DFT results

At the PBEsol level, the (010) facet of AgLa2Si2 [C2/m, no. 12] (6.6 Å thin film) shows a work function of 3.37 eV.
At the PBEsol level, V_{Se}^0 (site 3 of 5) in a sheet of ordered Hf0.6Zr0.4Se2 (calculated in a cell of 30 atoms) shows a work function of 4.84 eV.
At the HSE06 level, a film, in (100) orientation, of RhPtLaGe2 (about 8 Å thick, orientation given in the ordered crystal's axes, with nickel in place of the outermost platinum) shows a work function of 3.94 eV.
According to PBEsol, the (010) facet of GaNi2Ge2 [Pmmn, no. 59] (8.2 Å thin film) has a work function of 4.66 eV.
According to HSE06, the (010) facet of Cu4Ca3Si2 [C2/m, no. 12] (8.0 Å thin film) has a work function of 3.72 eV.
According to HSE06, a two-dimensional crystal of In3Se4 has a work function of 5.07 eV.
According to HSE06, the (010) facet of AlAgSr2 [P2_1/m, no. 11] (11.6 Å thin film) has a work function of 2.71 eV.
According to r²SCAN+D3(BJ)+SOC, the (110) facet of Cu2YMg [Fm-3m, no. 225] (4.6 Å thin film) has a work function of 3.15 eV.
According to HSE06, the (100) facet of Ni3PtFe3 [I4mm, no. 107] (5.1 Å thin film) (remark: doubtful: the cells may differ in a second way, such as a distortion that only some of them made, so their differences needn't come from the stated change) has a work function of 4.30 eV.
According to PBEsol, the (311) facet of L12 GaFe3 [Pm-3m, no. 221] (4.3 Å thin film) has a work function of 4.60 eV.
At the PBEsol level, the (100) facet of Ni2PdTi2 [P4/mbm, no. 127] (13.5 Å thin film) shows a work function of 4.01 eV.
At the r2SCAN level, the (100) surface of PuAl4 [Imma] (4.4 Å film) (remark: not the ground state) shows a work function of 3.64 eV.
According to HSE06, the (110) facet of ZnCrTi2 [P4/mmm, no. 123] (8.7 Å thin film) has a work function of 4.44 eV.
At the SOGGA level, the (11-20) facet of AuTa4SiC2 [P-6m2, no. 187] (6.3 Å thin film) shows a work function of 3.93 eV.
According to PBEsol, a (001) film of LaAu (about 9 Å thick) has a work function of 2.88 eV.
At the r²SCAN+SOC level, the (110) facet of B2 PtSc (9.2 Å thin film) shows a work function of 3.69 eV.
At the PBEsol level, a (11-20) film of LiCeCu2P2 (about 8 Å thick) shows a work function of 3.39 eV.
According to PBEsol, the (010) facet of SnGaAu3 [P2_1/m, no. 11] (8.4 Å thin film) has a work function of 4.69 eV.
According to LDA, the (11-20) facet of ZnV2N [R-3m, no. 166] (8.6 Å thin film) has a work function of 4.12 eV.
At the r²SCAN+SOC level, the (001) facet of CuPt2 [Cmcm, no. 63] (3.9 Å thin film) shows a work function of 5.42 eV.
According to HISS, the (11-20) facet of GaZnAu4Sc2 [R-3m, no. 166] (11.5 Å thin film) has a work function of 4.32 eV.
According to r2SCAN, a two-dimensional crystal of TaHfS2Se2 (remark: doubtful) has a work function of 4.91 eV.
At the HSE06 level, the (001) facet of NbScB3 [Cmcm, no. 63] (9.3 Å thin film) shows a work function of 3.84 eV.
According to HSE06, the (100) facet of ZnPtSr [P4/nmm, no. 129] (4.3 Å thin film) has a work function of 2.63 eV.
At the PBEsol level, the (110) facet of AgMg3Sr4 [P4/mmm, no. 123] (8.6 Å thin film) shows a work function of 2.80 eV.
At the r2SCAN level, the (11-20) facet of AlNi [P3m1, no. 156] (8.2 Å thin film) shows a work function of 4.33 eV. Measurements on AlNi (Pm-3m) find a work function of 4.8 eV (single crystal, (110) face).
At the EV93 level, a film, in (110) orientation, of PtRu3GeSi3 (slab thickness of about 11 Å) shows a work function of 4.30 eV.
According to LDA, the (101) facet of PtTa [P4/mmm, no. 123] (18.4 Å thin film) has a work function of 5.14 eV.
According to r²SCAN+SOC, the (11-20) surface of Ba2PtSi [R3m] (4.3 Å film) has a work function of 2.44 eV.
According to LDA, the (001) facet of Zn2La4O [I4/mmm, no. 139] (21.8 Å thin film) has a work function of 2.28 eV.
According to r2SCAN, the (10-10) facet of Cu2Ni2Co [P-3m1, no. 164] (8.6 Å thin film) has a work function of 4.44 eV.
According to HSE12, a film, in (11-20) orientation, of HfN (~8 Å thick, outermost Hf replaced by Mo) has a work function of 4.28 eV.